1T-PdTe2; PBE+D3(BJ); density ρ 8.400 g cm⁻³; average nearest-neighbour interatomic distance 2.710 Å; length of lattice vector a 4.045 Å; cell length c 5.045 Å; ⟨d_NN⟩ (Pd site, 6-fold coordination) 2.710 Å; vs expt.: density = 8.33 g/cm³ (Cd(OH)2 (C6) type, single crystal, pycnometry), a = 4.037, c = 5.132 Å (CdI2 type, 300 K, powder XRD refinement)
Sn2O3 (tin oxide) (No. 63); rev-vdW-DF2; density ρ 6.564 g cm⁻³; average nearest-neighbour interatomic distance 2.151 Å; length of lattice vector a 3.212 Å; cell parameter along the b axis 11.15 Å; cell length c 8.064 Å; average first-shell bond length around the Sn site 2.459 Å
hcp Au; r2SCAN; density ρ 18.56 g cm⁻³; length of lattice vector a 2.901 Å; cell length c 4.837 Å; ⟨d_NN⟩ (Au site, 12-fold coordination) 2.921 Å; vs expt.: a = 2.9, c = 4.88 Å (diffraction); Au (native gold, Fm-3m): density = 19.3 g/cm³
η2-AlCu; PBE; density ρ 5.293 g cm⁻³; average nearest-neighbour interatomic distance 2.477 Å; length of lattice vector a 12.12 Å; cell parameter along the b axis 4.107 Å; cell length c 6.939 Å; cell angle beta (conventional cell) 124.7 deg; vs expt.: density = 5.31 g/cm³ (η)
BiScSe2Te (No. 160); PBE+D3(BJ); density ρ 6.483 g cm⁻³; average nearest-neighbour interatomic distance 2.791 Å; length of lattice vector a 4.068 Å; cell length c 28.93 Å; ⟨d_NN⟩ (Sc site, 6-fold coordination) 2.827 Å
Ge3As4 (No. 220), (001) in-plane biaxial strain of -1.6%; PBEsol; density ρ 5.569 g cm⁻³; average nearest-neighbour interatomic distance 2.477 Å; shortest Ge–neighbor distance in the first coordination shell 2.476 Å; d_max from Ge to its first coordination shell 2.481 Å; strain component in the direction normal to (001) 3.124 %
BaNa2S2 (barium sodium sulfide) (No. 164); PBEsol; density ρ 3.118 g cm⁻³; average nearest-neighbour interatomic distance 2.874 Å; length of lattice vector a 4.542 Å; cell length c 7.375 Å; ⟨d_NN⟩ (Na site, 4-fold coordination) 2.810 Å
Pb2SbAuTe5 (No. 156); PBEsol; density ρ 8.514 g cm⁻³; average nearest-neighbour interatomic distance 3.025 Å; length of lattice vector a 4.303 Å; cell length c 16.68 Å; ⟨d_NN⟩ (Pb site, 6-fold coordination) 3.181 Å